First-principles data

When La2NbO5 in C2/m is calculated with r2SCAN, the formation energy is -3.4 eV per atom.
When ScAlTiO5 in Pnnm is calculated with r2SCAN, the formation energy is -3.4 eV per atom.
We ran r2SCAN on ScVN2 in R-3m and found that its formation energy is -1.7 eV per atom.
When Fe2CuAuP2 in Pm is calculated with r2SCAN+rVV10, the formation energy is -0.2 eV per atom.
When CaAgSb in Pnma is calculated with r2SCAN+rVV10, the formation energy is -0.8 eV per atom.
We ran r2SCAN+rVV10 on BaC2O4·H2O in C2/m and found that its formation energy is -1.7 eV per atom.
When Co2Sb2Se5 in P2_1/m is calculated with r2SCAN+rVV10, the formation energy is -0.2 eV per atom.
When Fe2CuGe in P6_3/mcm is calculated with r2SCAN, the formation energy is 0.0 eV per atom.
We ran r2SCAN+U on VO in C2/m and found that its formation energy is -2.1 eV per atom. In the lab, VO (Fm-3m) shows a formation enthalpy of -418 kJ/mol (298 K).
We ran r2SCAN+U+rVV10 on CuSe2O5 in C2/c and found that its formation energy is -0.9 eV per atom.
When MgTi3O4 in Fm-3m is calculated with r2SCAN+U, the formation energy is -2.6 eV per atom.
When SrLaCrRuO6 in P2/c is calculated with r2SCAN, the formation energy is -2.6 eV per atom.
We ran r2SCAN on KCo2Te2 in Cmcm and found that its formation energy is -0.4 eV per atom.
When Zr3O in Cmc2_1 is calculated with PBEsol, the formation energy is -1.4 eV per atom.
We ran r2SCAN+U on ZnPdV2O6 in C2/m and found that its formation energy is -1.9 eV per atom.
We ran r2SCAN+rVV10 on Hg3O2(TeO3) in P63mc and found that its formation energy is -0.6 eV per atom.
We ran r2SCAN on FeGa2 in Fddd and found that its formation energy is 0.0 eV per atom.
We ran r2SCAN+rVV10 on Y2TiSnO6 in P-6m2 and found that its formation energy is -3.1 eV per atom.
When In2SbTe5 in P1 is calculated with r2SCAN+rVV10, the formation energy is -0.3 eV per atom.
When Sr2SnC3 in Fmmm is calculated with r2SCAN+rVV10, the formation energy is -0.4 eV per atom.
When ScPd2Pb in Fm-3m is calculated with r2SCAN, the formation energy is -0.7 eV per atom.
We ran r2SCAN on V2CuSn in P2_1/m and found that its formation energy is -0.1 eV per atom.
We ran r2SCAN+rVV10 on Hf2Si3Bi2 in P1 and found that its formation energy is -0.4 eV per atom.
We ran PBEsol on MnP-type platinum monogermanide and found that its formation energy is -0.5 eV per atom. When it is measured, the formation enthalpy is -90.79 kJ/mol, or -0.4705 eV/atom (direct synthesis calorimetry).
When ScInN in P3m1 is calculated with r2SCAN, the formation energy is -1.1 eV per atom.
We ran r2SCAN on Mn5Al2Si3 in C2/m and found that its formation energy is -0.3 eV per atom.
We ran r2SCAN on GdTaB4 in P6/mmm and found that its formation energy is -0.7 eV per atom.
When barium cuprate in P4_2/mmc is calculated with r2SCAN+U, the formation energy is -1.9 eV per atom.
We ran r2SCAN on U3N5 in C2/c and found that its formation energy is -1.6 eV per atom.
We ran r2SCAN on BiCrGeO5 in Pbam and found that its formation energy is -1.9 eV per atom.
We ran r2SCAN on Mn4CoIr in P4/mmm and found that its formation energy is -0.3 eV per atom.
We ran r2SCAN+U on CoPd2ZrO6 in P-1 and found that its formation energy is -1.7 eV per atom.